* Mn2FeAuTe4 (P222_1): r²SCAN volume 30.0 Å³/atom
* LiMg(CN2)(N3) (P2/m): r²SCAN+rVV10 volume 10.6 Å³/atom
* copper magnesium tin sulfide (I-42m): r²SCAN volume 20.6 Å³/atom
* Na4FeO5 (I4): r²SCAN+U volume 12.1 Å³/atom
* Rb2AgLaBr6 (Fm-3m): HSE volume 38.4 Å³/atom
* Li2CuHfO4 (C2/m): r²SCAN volume 10.3 Å³/atom
* IrSbSe (Pca2_1): r²SCAN volume 20.1 Å³/atom
* Y2Pt9Ga8 (R-3m): r²SCAN volume 16.8 Å³/atom
* dilithium molybdate (I4/mmm): r²SCAN volume 16.8 Å³/atom; vs experimental value: Li2MoO4 (R-3): volume = 13.49 Å³/atom (150 K, diffraction)
* CsMgBr3 (Pm-3m): r²SCAN+rVV10 volume 30.6 Å³/atom
* Cs2HfW3O12 (R-3m): r²SCAN volume 15.7 Å³/atom
* CoFeO2(OH)2 (P21/c): r²SCAN volume 7.5 Å³/atom
* iron oxyfluoride (Pca2_1): r²SCAN+U volume 10.9 Å³/atom
* BaSrV2O6 (Fm-3m): r²SCAN volume 11.8 Å³/atom
* Sc2Ga3 (Fdd2): r²SCAN volume 18.3 Å³/atom
* Hf2MnB2 (P4/mbm): r²SCAN volume 12.3 Å³/atom
* LaThI (P63mc): r²SCAN+rVV10 volume 34.9 Å³/atom
* RbLu(SO4)2 (P-3m1): r²SCAN volume 16.8 Å³/atom
* Ta3Co2Si2Te2 (R3m): r²SCAN+rVV10 volume 19.4 Å³/atom
* RaLaCoTiO6 (R-3): r²SCAN+U volume 12.6 Å³/atom
* δ′-dititanium nitride: GGA-PBE volume 12.7 Å³/atom; vs experimental value: volume = 12.58 Å³/atom (diffraction)
* GdAlWO6 (P-31c): r²SCAN+U volume 12.0 Å³/atom
* HgAl2CrF8 (Cmmm): HSE volume 15.3 Å³/atom
* Ca3MnNi8 (R3m): r²SCAN volume 14.6 Å³/atom